r2SCAN+rVV10 gives W (110)/TaN (10−10) (tungsten carbide type) a work of separation of 3.62 J/m², a work of adhesion (at most twice the metal's surface energy) of 3.62 J/m², a contact angle of 94.3 degrees and a spacing of 1.82 Å.
r2SCAN+rVV10 gives Fm-3m HfO2 (110) with an Imm2 Cu2SnTe3 (010) overlayer, fit 2 a shortest distance across of 2.73 Å and an interface dipole of 0.0587 eV.
DFT-r2SCAN predicts that L12 ScAl3 has a shear modulus of 80 GPa and a Young's modulus of 186 GPa. When it is measured, the shear modulus is 68 GPa and the Young's modulus is 166 GPa (L1_2, 298 K).
r2SCAN+rVV10 gives Fd-3m TiW (110) [bcc (110)] with an Im-3m Na (110) overlayer a work of separation of 1.34 J/m², a shortest distance across of 3.04 Å and a contact potential of -1.70 eV.
r2SCAN+rVV10 with HSE06 band edges gives Fm-3m AgBr (110) grown on P-1 Te3SeO8 (001) a valence offset (film less substrate) of 1.45 eV and a conduction offset (film less substrate) of -0.522 eV.
r2SCAN+rVV10 with HSE06 band edges predicts that P4132 Mo3Al2C(100) on P-4m2 HgCdTe2(001) [zincblende (100)] (remark: this method failed a lab check: a barrier's change between two metals on one substrate) has an electron barrier of -0.121 eV and a hole barrier of 0.554 eV.
r2SCAN+rVV10 gives Fm-3m CoSi2 (111) with a Fm-3m Cu (111) overlayer a work of separation of 3.17 J/m², a shortest distance across of 2.21 Å and a contact potential of -0.258 eV.
r2SCAN+rVV10 gives Fd-3m Ca2Ta2O7 (110) with a P4_2/nmc ZrO2 (100) overlayer, fit 2 a work of separation of 1.73 J/m², a shortest distance across of 1.87 Å and an interface dipole of -0.295 eV.
DFT-r2SCAN gives CrPb on amorphous Al2O3 (remark: a learned potential made the glass) a work function of the parted electrode of 4.00 eV and a unrelaxed work of separation of 0.310 J/m².
r2SCAN+rVV10 predicts that TaMn2Te3 in bilayer form (remark: this method failed a lab check: work of separation) has a work of separation of 0.335 J/m².
r2SCAN+rVV10 predicts that R-3m CaCN2 (11-20) with a Fm-3m Al (100) overlayer, fit 4 (remark: this method failed a lab check: work of separation) has a work of separation of 0.705 J/m².
r2SCAN+rVV10 with HSE06 band edges predicts that Fm-3m Au (100) on a P-43m Cu3VSe4 (100) substrate (remark: this method failed a lab check: a barrier's change between two metals on one substrate) has an electron barrier of 0.895 eV and a hole barrier of 0.802 eV.
r2SCAN+rVV10 with HSE06 band edges gives the ScOBr/Cu2WS4 vdW heterojunction an electron barrier from the lower sheet into the upper of 0.619 eV.
r2SCAN+rVV10 with HSE06 band edges gives Pmc2_1 InGaN2 (100) [wurtzite (11-20)] grown on Pn-3m Cu2O (111) a valence offset (film less substrate) of -0.474 eV and a conduction offset (film less substrate) of -0.832 eV.
r2SCAN+rVV10 with HSE06 band edges predicts that InOBr on Bi2Se3 (remark: this method failed a lab check: barrier for holes) has a hole barrier from the lower sheet into the upper of 1.61 eV.
DFT-r2SCAN gives AgNb in contact with a-SiO2 (remark: a learned potential made the glass) an effective work function of 3.79 eV, a work function of the parted electrode of 3.93 eV and a unrelaxed work of separation of 0.268 J/m².